| Crystal | Symmetry | System | Theory | Remark | Calculated bandgap [eV] | measured |
|---|---|---|---|---|---|---|
| lanthanum bismuth selenide La3BiSe2 | P-3m1 | (10-10) slab, 15.2 Å thick film | r2SCAN+D3(BJ)-ATM | - | 0.00 | - |
| Nb-V-Co-Rh compound Nb3V3CoRh | R3 | - | PBEsol | - | 0.00 | - |
| Ni-Cu compound Ni2Cu | I41/amd | - | HSE06 | - | 0.00 | - |
| In2Al5GaP6Sb2 | Pm | - | HSE06 | - | 1.02 | - |
| Ti-Rh-Pd compound Ti3Rh2Pd | P4/mmm | (110) slab, 8.2 Å thick film | HSE06 | - | 0.00 | - |
| Au-Al compound AuAl | Pnma | (010) slab, 3.5 Å thick film | HSE06 | - | 0.00 | bulk AuAl (monoclinic B31, P21/m): band gap = 0 eV (metallic, no gap) |
| CrMo2CN2 (11-20) | P-6m2 | 8.5 Å thick film | HSE06 | - | 0.00 | - |
| LiCrCoIO6 | R3 | - | PBEsol | - | 0.43 | - |
| scandium palladium silicide Sc6PdSi2 | P-62m | - | HSE06 | - | 0.00 | - |
| HfTi3V2Ta4C10 | Pm | - | PBEsol | - | 0.00 | - |
| W-Ru-Ni compound W2RuNi | - | slab cut parallel to the (100) plane, ~8 Å slab cut parallel to {110} of the tetragonal parent structure, with Ir occupying the outermost Ni sites | r2SCAN | - | 0.00 | - |
| BaMnP2S8 | P-3 | (10-10) surface, 10.0 Å film | HSE06 | - | 1.43 | - |
| TiSiO4 (100) | P-421m | 4.4 Å thick film | HSE06 | - | 5.03 | - |
| BaSF (100) | C2/m | 11.7 Å thick film | HSE06 | - | 2.90 | bulk BaSF (C2/m): band gap = 2.7 eV (optical reflectance) |
| Ga2Al3PAs4 | Imm2 | - | HSE03 | - | 1.89 | - |
| CaPb | P4/mmm | (101) surface, 11.2 Å film | HSE06 | - | 0.00 | - |
| ZrSSe | P2/m | sheet, 1 layer | HISS | - | 1.64 | bulk ZrSSe (alloy, P-3m1): band gap = 1.32 eV (optical absorption) |
| Rb2HfCl6 | - | (10-11) film, about 12 Å thick ({111} on the underlying cubic axes), with K for the outermost Rb | r2SCAN | doubtful: the cells may differ in a second way, such as a distortion that only some of them made, so their differences needn't come from the stated change | 4.82 | - |
| Hf-Ni-Zn compound HfNi3Zn2 | P-3m1 | (10-10) slab, 10.8 Å thick film | HSE06 | - | 0.00 | - |
| ordered Cd0.5Hg0.5S | P3m1 | - | HSE06 | - | 1.14 | - |
| rubidium potassium iodide RbK2I3 | Immm | (100) slab, 10.0 Å thick film | PBEsol+D3(BJ) | - | 3.27 | - |
| Cs2ZnSnTe4 | I-42m | - | HSE06 | - | 1.70 | - |
| Ta-W-Mo compound Ta3W2Mo3 | Immm | - | HSE06 | - | 0.00 | - |
| V4AuAsN2 (11-20) | P-6m2 | 6.0 Å thick film | HSE06 | - | 0.00 | - |
| mercury magnesium zinc telluride HgMgZn2Te4 | Pm | - | HSE06 | - | 1.61 | - |
| nickel copper fluoride NiCuF6 | R-3 | (11-20) slab, 4.9 Å thick film | HSEsol | - | 2.88 | - |
| iridium sulfide IrS2 | Pa-3 | - | PBEsol | - | 0.00 | IrS2 (Pnma): optical gap = 0.9 eV (300 K, direct) |
| TaMo2S3Se3 | Cm | - | HSE06+D3(BJ) | - | 0.00 | - |
| Ag2SnSSe2 (010) | Cmc21 | 7.2 Å thick film | HSE06 | - | 1.70 | - |
| palladium bismuth selenide Pd5BiSe2 | I4/mmm | - | HSE06+D3(BJ) | - | 0.00 | - |
| 2H-AgAlO2 | - | - | revTPSS | - | 1.52 | AgAlO2 (β, cristobalite type): band gap = 2.95 eV |
| Al2PAs | Pca21 | (100) surface, 10.2 Å film | PBEsol | - | 1.26 | - |